Simulation summary

r²SCAN+rVV10 run on inverse Heusler Mn2RuSn, (111)-plane biaxial strain: -0.5% finished: cell volume per atom = 15.4 Å^3/atom
SG4 run on BaRhIrSi2 in I-4m2 finished: calculated VBM–CBM gap = 0.00 eV
hybrid DFT (HSE06) run on SrNiGa3 in I4mm finished: calculated VBM–CBM gap = 0.00 eV
MGGAC run on Zr2Ta2CoIrSi4 in C222 finished: magnetization M = 0.19 μ_B/atom
DFT (PBEsol) run on Nb3Rh in Pm-3n, +2% biaxial strain in the (111) plane (remark: without LO-TO splitting) finished: highest optical phonon frequency at Γ = 278 cm⁻¹
DFT (PBEsol) run on LiAl2TaO6 in Pnnm finished: CBM effective mass = 1.47 m_e
r²SCAN+rVV10 run on Pb2CdO2Cl2 in C2/m finished: D_calc = 6.986 g/cm³, average nearest-neighbor distance = 2.359 Å, unit-cell edge length a = 12.29 Å, unit-cell parameter b = 3.807 Å, unit-cell edge length c = 7.677 Å, lattice parameter β (conventional cell) = 123.5 deg [lab value: a = 12.392, b = 3.804, c = 7.658 Å (on the paper's own axes)]
DFT (r2SCAN) run on NaRbBi2Se4 in C2 (remark: doubtful: two programs disagree under PBEsol) finished: harmonic mean of the directional hole effective masses = 2.127 m_e
PBEsol on HSE06 bands + spin-orbit coupling run on Ga3P2As in P3m1, (0001)-plane biaxial strain: +3% finished: isotropically averaged electron mobility μe at 300 K = 827.4 cm²/Vs, directionally averaged electron mobility in the plane of the applied strain at T = 300 K = 1175 cm²/Vs, electron mobility μ⊥ (perpendicular to the strained plane, T = 300 K) = 132.5 cm²/Vs, μh (300 K, directional average) = 438.5 cm²/Vs, 300 K average hole mobility in the plane of the applied strain = 208.8 cm²/Vs, μh,⊥ (⊥ to strained plane, T = 300 K) = 897.9 cm²/Vs
DFT (r2SCAN) run on SrAg5 in P6/mmm, -3% biaxial strain in the (11-20) plane (remark: without LO-TO splitting) finished: highest optical phonon frequency at Γ = 199 cm⁻¹
hybrid DFT (HSE06) run on erbium oxyfluoride (ErOF) in P4/nmm finished: highest spin magnetic moment among all atomic sites = 2.971 μ_B
PBEsol+DMFT run on Ti3HfCu2 in P4/mmm finished: max. long-lived d moment (PM state) = 0.693 μ_B, largest unscreened (instantaneous) d-shell local moment = 1.773 μ_B, quasiparticle mass enhancement = 1.427
r²SCAN+D3(BJ)-ATM run on Cd2SnGeAs4 in I-4 finished: enthalpy of formation = -0.16 eV atom⁻¹
DFT (r2SCAN) run on KRbAu2 in P4/mmm finished: enthalpy of formation = -0.31 eV atom⁻¹
DFT (LDA) run on ScZr2MgN in P4/mmm finished: lowest ω_opt(Γ) (< 0 if imaginary) = 183.0 cm⁻¹
TM run on ScAlN2 in I41/amd finished: calculated direct gap Eg,dir = 1.081 eV
revTPSS run on SrPbFeNbO6 in F-43m (remark: not the ground state) finished: cell volume per atom = 12.9 Å^3/atom
DFT (r2SCAN) run on L12 TiPd3 in Pm-3m (remark: without LO-TO splitting) finished: highest optical phonon frequency at Γ = 214 cm⁻¹
DFT (PBEsol) run on CsY2TlS4 in P-6m2 finished: K0 = 48 GPa
DFT (PBEsol) run on anti-CdCl2-type diyttrium carbide (remark: without LO-TO splitting) finished: highest optical phonon frequency at Γ = 396 cm⁻¹
DFT (PBEsol) run on zinc selenide (ZnSe), P = 0.5 GPa (remark: doubtful) finished: relative permittivity εr (electronic contribution, averaged over directions) = 7.416, n_avg (long-wavelength limit, mean over directions) = 2.723 [lab value: ZnSe (F-43m) at ambient pressure: electronic permittivity 5.9; ZnSe (cubic, F-43m) at ambient pressure: refractive index 2.6 (single crystal, at 633 nm)]
r²SCAN+SOC run on TaMo in Imma finished: average DOS within approximately ±0.2 eV of the Fermi level = 0.557 states/eV per atom, mean Fermi speed = 6.112 10⁵ m/s
hybrid DFT (HSE06) run on gamma-P3N5 in Imm2, -3% uniaxial strain along [100], other dimensions held finished: calculated direct gap Eg,dir = 4.883 eV
PET-MAD-S 1.6 (machine-learned potential) run on Nb4B2SnGe in P-6m2 finished: elastic constant C44 = 161.3 GPa, polycrystalline Poisson's ratio ν (Hill average) = 0.219, vL (polycrystal) = 6.267 km/s, shear sound speed (polycrystalline) = 3.760 km/s, Debye temperature from elastic constants = 495.2 K